First-principles data

[r2SCAN meta-GGA] MgPb4SSe4 (space group I4/m): average volume per atom = 27.3 Å^3/atom
[HISS] MnPt2Co3 (space group C2/m), -0.75% uniaxial strain along [010]: density of states within about 0.2 eV of the Fermi energy = 0.224 states/eV per atom, spin polarization near E_F = -19.67 %, maximum site-projected spin moment = 4.138 μ_B
[r2SCAN meta-GGA] SrLiSeF (space group P4/nmm): electron band mass = 0.48 m_0
[HSE06 hybrid DFT] Na2LiSbS4 (space group I-4) (remark: doubtful): electron band mass = 0.85 m_0
[PET-OMat-S (machine-learned potential)] Pd2SnSb (space group Amm2): Debye temperature from elastic constants = 194.3 K
[GLLB-SC] MgTe (space group F-43m), at 3 GPa: computed band gap E_g = 4.59 eV [experiment: MgTe (F-43m) at ambient pressure: band gap = 3.5 eV (quoted in the Experimental column of Table 1)]
[r2SCAN meta-GGA] Ti6PdSe2 (space group P-62m), on the lattice of Zr6PdSe2: compression modulus = 44 GPa
[EAM (force field)] Fe3Co3Ni (space group I4mm): elastic modulus C44 = 100.9 GPa, Poisson's ratio (Voigt–Reuss–Hill average) = 0.353, longitudinal acoustic velocity (polycrystalline average) = 4.979 km/s, shear sound speed (polycrystalline) = 2.370 km/s, Debye temperature from elastic constants = 353.3 K
[PBEsol+DMFT] SrNiP6 (space group C2/m), on the lattice of SrPdP6: highest long-lived on-site d-electron moment in the paramagnetic (PM) phase = 0.000 μ_B, largest equal-time local magnetic moment of any d shell = 0.936 μ_B, quasiparticle mass renormalisation = 1.049
[MACE-MPA-0 (machine-learned potential)] Co2CuPtTi2Si6 (space group Pm) (remark: doubtful: the cell's symmetry or starting geometry may have kept it from a lower structure): enthalpy of formation = -0.32 eV per atom
[DFT (PBEsol)] Co3Si (space group Cmcm): net magnetic moment μ = 0.73 μB/atom
[DFT (PBEsol)] gupeiite (Fe3Si): a = 5.529 Å, density ρ = 7.689 g/cm³, average nearest-neighbour interatomic distance = 2.394 Å, d_min(Si–first shell) = 2.394 Å, distance from Si to its farthest first-shell neighbor = 2.394 Å [experiment: a = 5.608 Å (α1, DO3 type), density = 7.24 g/cm³ (X-ray)]
[rVV10] CrPd8 (space group I4/mmm), no spin (remark: doubtful: it includes the strain energy of another functional's geometry): energy referenced to the state obtained from a ferromagnetic (FM) initial guess = 484.5 meV per Cr atom
[DFT-LDA] PdRu6Sn4 (space group P3m1), at 9 GPa: density of states within about 0.4 eV of the Fermi energy = 0.960 states/eV per atom, maximum site-projected spin moment = 0.000 μ_B
[r2SCAN meta-GGA] NiAg4 (space group Immm): enthalpy of formation = 0.17 eV per atom
[DFT (PBEsol)] TiMoGe (space group Pnma), at 7.5 GPa: average volume per atom = 14.9 Å^3/atom